the wolframite-type scandium niobate (110) surface [P2/c] (t_film = 7.3 Å) was studied in GAM, where its computed VBM–CBM gap equals 3.14 eV. Experimentally, bulk ScNbO4 (monoclinic wolframite-type, P2/c) has a band gap of 4.8 eV (powder, UV-vis diffuse reflectance).
Within revTPSS, half-Heusler CoNbGe is found to have an electron effective mass of 1.60 m0.
Within r²SCAN, the trigonal BiCaKI6 (11-20) surface [P312] (t_film = 15.8 Å) is found to have a γ_surf of 0.18 J m-2.
Within HSE, the tetragonal Al4GaIr (010) surface [I4_1/amd] (t_film = 4.2 Å) is found to have a computed VBM–CBM gap of 0.00 eV.
monoclinic Pd2SeTe3 [P2_1] was studied in rVV10, where its computed VBM–CBM gap equals 0.00 eV.
Bismuth replacing iron (BiFe) (site 2 of 4) in cubic Fe13Ge3 [Pm-3m] (site fraction 1/26) was studied in r²SCAN, where its ΔE_sub equals 2.76 eV.
the tetragonal MgSrBa2 (110) surface [P4/mmm] (t_film = 18.3 Å) was studied in r²SCAN (remark: doubtful), where its density of states N(E) averaged over approximately E_F ± 0.2 eV equals 1.286 states/eV per atom.
Within rev-vdW-DF2, orthorhombic AlIn2N2As [Imm2] is found to have a density of states N(E) averaged over approximately E_F ± 0.2 eV of 0.042 states/eV per atom.
trigonal Rb3HCl2 [P-3m1] was studied in HSE12, where its computed VBM–CBM gap equals 4.62 eV.
the monoclinic MoTi4HfN6 (100) surface [C2/m] (t_film = 9.1 Å) was studied in r²SCAN, where its density of states N(E) averaged over approximately E_F ± 0.2 eV equals 0.349 states/eV per atom.
Within GGA-PBEsol, monoclinic AlAuSeS [Cm] is found to have an average volume per atom of 20.7 Å³ per atom.
Within HSE, orthorhombic ZnMgTe2 [Pnma] is found to have a computed VBM–CBM gap of 2.63 eV.
Within MACE-MPA-0 (machine-learned potential), trigonal Tl6AsPO8 [P3] is found to have an average volume per atom of 23.4 Å³ per atom.
Within DFT-LDA, Pb substituting for Cu in BeCu2SiS4 [I-42m] (1 in 10) (remark: doubtful) is found to have a net spin magnetic moment per cell of 0.011 μ_B and a maximum local spin moment of 0.001 μ_B.
SnSi3C2Ge2 [Fmm2] was studied in GGA-PBEsol, where its average volume per atom equals 16.3 Å³ per atom.
A neutral missing cadmium atom (VCd) (site 4 of 5) in monoclinic ZnCd5S3Se3 [Cm] (24 atoms per supercell) was studied in r2SCAN+rVV10 (remark: doubtful: the moment doesn't fit the electron count, so bands are partly filled on this k-mesh), where its computed largest eigenvalue gap in the neighborhood of the Fermi level equals 1.374 eV and its computed highest occupied to lowest unoccupied eigenvalue gap equals 0.000 eV.